First-principles data

Mg5Bi2Te2 [P42/nmc] was studied in r2SCAN+rVV10, where its average volume per atom equals 31.9 A^3/atom.

selenium monosulfide [R-3] was studied in r²SCAN, where its average volume per atom equals 29.1 A^3/atom.

Within r²SCAN, W10Pb9BaO40 [I-4] is found to have an average volume per atom of 15.2 A^3/atom.

ThScLuCsTe2 [P4mm] was studied in r²SCAN, where its average volume per atom equals 31.5 A^3/atom.

Within r²SCAN, RuNi2Fe2Mn3Zr4 [Amm2] is found to have an average volume per atom of 15.6 A^3/atom.

W6ThLa3O24 [P1] was studied in HSE06, where its average volume per atom equals 15.1 A^3/atom.

Within r²SCAN, BiZnReO6 [P21212] is found to have an average volume per atom of 13.8 A^3/atom.

Within r2SCAN+U, BiFe2O5 [Pbam] is found to have an average volume per atom of 12.0 A^3/atom.

Within r²SCAN, NaSc2Nb4Co [P4/nmm] is found to have an average volume per atom of 20.4 A^3/atom.

tungsten disilicide [Fddd] was studied in r²SCAN, where its average volume per atom equals 13.3 A^3/atom. Experiment gives WSi2 (I4/mmm) a volume of 13.48 Å³/atom (diffraction).

Within HSE06+D3, orthorhombic silicon disulfide is found to have an average volume per atom of 23.2 A^3/atom. Experimentally, it has a volume of 24.96 Å³/atom (diffraction).

CuRbCs2F6 [Fm-3m] was studied in r2SCAN+U, where its average volume per atom equals 18.9 A^3/atom.

InAu3AgPd5 [C2/m] was studied in r²SCAN, where its average volume per atom equals 16.3 A^3/atom.

KGe3P3 [Pbam] was studied in r2SCAN+rVV10, where its average volume per atom equals 24.6 A^3/atom.

Within r²SCAN, PdO2 [Pnma] is found to have an average volume per atom of 11.0 A^3/atom.

zinc antimony nitride [Imm2] was studied in r2SCAN+rVV10, where its average volume per atom equals 12.8 A^3/atom.

Y2Cu2O3HSeS [R-3m] was studied in r2SCAN+D4, where its average volume per atom equals 14.8 A^3/atom.

Within HSE06, La2MgTe3Se [Pnma] is found to have an average volume per atom of 37.6 A^3/atom.

Zr3Sc2S9 [R-3m] was studied in r2SCAN+rVV10, where its average volume per atom equals 22.3 A^3/atom.

AuBiO2 [Immm] was studied in r²SCAN, where its average volume per atom equals 17.9 A^3/atom.

Within r²SCAN, ZrHfC [R3m] is found to have an average volume per atom of 16.8 A^3/atom.

Within r²SCAN, SnPdSc [P-62c] is found to have an average volume per atom of 19.4 A^3/atom.

Within r2SCANh, MoKO2 [R-3m] is found to have an average volume per atom of 13.3 A^3/atom.

Within PBEsol, hafnium(IV) nitride [C2/m] is found to have an average volume per atom of 12.9 A^3/atom. When Hf3N4 (I-43d) is measured, the volume is 10.75 Å³/atom (diffraction).